WIrRh$_2$ intermetallic [Amm2], neutral Ir$_{W}$ defect (site 2 of 2), 32-atom supercell, elemental reference states by PET-OMAD-S (machine-learned potential) -> formation enthalpy 1.72 eV
NbSn$_2$Se$_2$S$_4$ [C2/m] by LDA (remark: doubtful: it includes the strain energy of another functional's geometry) -> ΔH$_{mix}$ relative to NbSn$_2$S$_6$ (C2/m) and NbSn$_2$Se$_6$ (C2/m) 9.770 meV/atom
Y$_3$TiGa$_{12}$ intermetallic [P4/mmm], neutral Ti$_{Y}$ defect (site 1 of 2), 32-atom host supercell by HSEsol -> density of states within about 0.4 eV of the Fermi energy 0.354 states/eV per atom
CdZn4S2Se3 [R3m] by Stillinger-Weber (force field) -> lowest ω$_{opt}$(Γ) (< 0 if imaginary) 48.56 1/cm
CaLa$_3$Pt$_8$ intermetallic [Cm] by vdW-DF-C09 -> density of states within about 0.4 eV of the Fermi energy 0.536 states/eV per atom
ordered Hf$_{0.25}$Zr$_{0.75}$P [Pm-3m] by TASK -> density of states within about 0.4 eV of the Fermi energy 0.408 states/eV per atom
ZrTiCoPd intermetallic [P4mm], (1 1 0) face, film thickness 4.2 Å by PBEsol -> electron work function 3.83 eV
Ga [Cmcm], (010) surface, 12.0 Å film by HSE06 (remark: doubtful: it includes the strain energy of another functional's geometry) -> surface energy per unit area 0.66 J/m^2 [expt.: Ga (Cmce): mean surface energy = 0.77 J/m² (293 K)]
indium gallium selenide InGaSe$_3$ [Cmc2$_1$] by PET-OMat-S+D3(BJ) (machine-learned potential) -> lowest ω$_{opt}$(Γ) (< 0 if imaginary) 30.13 1/cm
lutetium telluride Lu$_2$Te$_3$ [Fddd], neutral V$_{Lu}$ defect (site 1 of 2), 40-atom host supercell by r²SCAN -> mean outward displacement of first-shell atoms from the defect site -0.031 Å, greatest distance moved by any host atom 0.256 Å
Nb$_2$W$_2$Mo intermetallic [Fmm2], (0 1 0) face, film thickness 9.0 Å by BEEF-vdW (remark: doubtful: it includes the strain energy of another functional's geometry) -> surface energy per unit area 2.84 J/m^2
ordered Cd$_{0.25}$Zn$_{0.625}$Hg$_{0.125}$S$_{0.25}$Te$_{0.75}$ [Amm2] by PBEsol+D3 (remark: doubtful: it includes the strain energy of another functional's geometry) -> enthalpy of formation -0.31 eV per atom
Sc$_3$Zr intermetallic [P4/mmm] by vdW-DF2 -> density of states within about 0.2 eV of the Fermi energy 1.631 states/eV per atom, average Fermi velocity 2.165 10⁵ m/s
ordered In$_{0.5}$Al$_{0.5}$B$_2$N$_3$ [P3m1], Pb$_{Al}$ defect, 1 in every 4 substituted by PBEsol (remark: doubtful) -> total magnetization of the cell 0.135 μB, largest atomic spin magnetic moment 0.062 μB
HInO$_2$ [P2$_1$3] by LDA -> calculated largest energy gap near the Fermi level 1.614 eV, calculated electronic gap between occupied and empty levels 1.614 eV [expt.: HInO2 (Pmn21): optical gap = 3.7 eV (at an unstated temperature, by diffuse reflectance, on a powder)]
Sc$_5$SiS$_5$ [C2/m], Hf$_{Sc}$ defect (site 1 of 3), 1 in every 20 substituted by HSE06 -> substitution energy E$_{sub}$ 0.86 eV
W$_2$Ag$_2$CuAl$_3$ intermetallic [P4mm], neutral Cu$_{Ag}$ defect, 32-atom host supercell by HSE06 -> density of states within about 0.4 eV of the Fermi energy 0.413 states/eV per atom
AuCu$_5$Sn$_6$ intermetallic [R-3], (11-20) face, film thickness 3.6 Å by r²SCAN -> electron work function 4.43 eV
TiPt$_2$Al intermetallic, (110) slab, approximately 8 Å thick, with Sn on the outermost Al sites by r²SCAN -> calculated band-gap energy 0.00 eV
IrBiS [Pca21], Pb substituting for Bi, 1 in 8 by r²SCAN -> calculated largest energy gap near the Fermi level 0.610 eV, calculated electronic gap between occupied and empty levels 0.000 eV
ordered Al$_{0.25}$In$_{0.25}$Ga$_{0.5}$P$_{0.75}$Sb$_{0.25}$ [Pm] by r²SCAN -> mass density 4.355 g/cc, mean nearest-neighbor separation 2.430 Å, unit-cell parameter a 7.030 Å, lattice parameter b 4.055 Å, length of lattice vector c 13.47 Å, conventional unit-cell parameter β 99.97 deg
Ir3Pt [R-3m] by r2SCAN+rVV10 -> density of states within about 0.2 eV of the Fermi energy 1.024 states/eV per atom, average Fermi velocity 5.496 10⁵ m/s
Cs2Se [Fdd2], (010) surface, 14.4 Å film by PBEsol+D3(BJ) -> E$_{vac}$ − E$_{VBM}$ 2.52 eV
TiAl$_2$ intermetallic [I4$_1$/amd], W$_{Al}$ defect (next to 8 Al and 4 Ti), 1 in every 16 substituted by r²SCAN -> density of states within about 0.4 eV of the Fermi energy 0.458 states/eV per atom